Computed values

Ta2O3(TeO3)2 (space group P21/c) was studied in r2SCAN meta-GGA, where its volume equals 15 Å³/atom. In experiments on it, the volume is 14.55 Å³/atom (diffraction).
LaHg3 (space group #194) was studied in r2SCAN meta-GGA, where its net magnetic moment equals 0.0 μB/atom.
The (01-12) surface of YFe2Al (space group R-3m) was studied in r2SCAN meta-GGA, where its surface energy equals 1.6 J/m2.
AgZn2AlSe4 (space group #121) was studied in HSE06 hybrid DFT, where its calculated band gap equals 2.2 eV.
Ga4GeO7 (space group Pmn21) was studied in r2SCAN meta-GGA, where its net magnetic moment equals 0.0 μB/atom.
Within r2SCAN+rVV10, LaO(O2) (space group #63) is found to have a bulk modulus of 105 GPa.
Li4SrP2 (space group R-3m) was studied in r2SCAN meta-GGA, where its density equals 2.36 g/cm³, its energy above competing phases equals -13 meV/atom and its cohesive energy equals 3.09 eV/atom.
Within r2SCAN+U, strontium cobalt vanadate (space group #110) is found to have a formation energy of -2.3 eV/atom.
Within r2SCAN meta-GGA, PdIn2 (space group Fm-3m) is found to have a net magnetic moment of 0.0 μB/atom.
Within r2SCAN with spin-orbit coupling, anti-Ruddlesden-Popper Ca4Sb2O (space group #139) is found to have a linear coefficient of the conduction edge's spin splitting in r2SCAN of 0.00 eV Å, a share of Rashba's pattern in the conduction edge's spins in r2SCAN of 0.00 % and a valley splitting of the valence edge in r2SCAN of 0.000 meV.
Within r2SCAN+rVV10, Ba2GeTe2Se2 (space group #11) is found to have a formation energy of -1.5 eV/atom.
GeSiS4 (space group #82) was studied in the RPA on formation and cohesion (on r2SCAN's orbitals), where its cohesive energy by the RPA equals 3.80 eV per atom and its formation energy by the RPA equals -0.59 eV per atom.
half-Heusler TiIrSb was studied in r2SCAN meta-GGA, where its density equals 10.40 g/cm³ and its cohesive energy equals 5.72 eV/atom.
Zn4BeS5 (space group #119) was studied in the RPA on the bulk modulus (on r2SCAN's orbitals), where its bulk modulus by the RPA equals 83.9 GPa.
Within r2SCAN meta-GGA, MgAl10O16 (space group #8) is found to have a net magnetic moment of 0.0 μB/atom.
Within r2SCAN meta-GGA, spinel zinc chromite is found to have a formation energy of -2.3 eV/atom. As measured, it has a formation enthalpy of -1554 kJ/mol (298 K).
Within HSE06 hybrid DFT, chalcopyrite cadmium silicon diarsenide is found to have a calculated band gap of 1.4 eV. Experiment gives it a band gap of 1.55 eV (chalcopyrite, 298 K, direct).
Within r2SCAN meta-GGA, Th3Si2 (space group #127) is found to have a volume of 26 Å³/atom. In experiments on Th3Si2 (P4/mbm), the volume is 25.50 Å³/atom (diffraction).
Sc2TeSe2 (space group #70) was studied in HSE06 hybrid DFT, where its calculated band gap equals 0.8 eV.
Within r2SCAN+U, Sr2NiMoO6 (space group I4/m) is found to have a bulk modulus of 152 GPa.
Within r2SCAN meta-GGA, KInO2 (space group #166) is found to have a density of 5.33 g/cm³, an energy above competing phases of -117 meV/atom and a cohesive energy of 4.05 eV/atom.
Within derived from G0W0@HSE06, ZnSe2 (space group P-421m) is found to have a widening of HSE06's gap by G0W0 of 0.59 eV.
Within r2SCAN+U, SrCu3Mn4O12 (space group Im-3) is found to have a net magnetic moment of 0.5 μB/atom.
Nb2Fe3Ga (space group #194) was studied in r2SCAN meta-GGA, where its density equals 8.43 g/cm³, its energy above competing phases equals 7 meV/atom, its cohesive energy equals 5.14 eV/atom and its states at Fermi level equals 0.98 per eV per atom.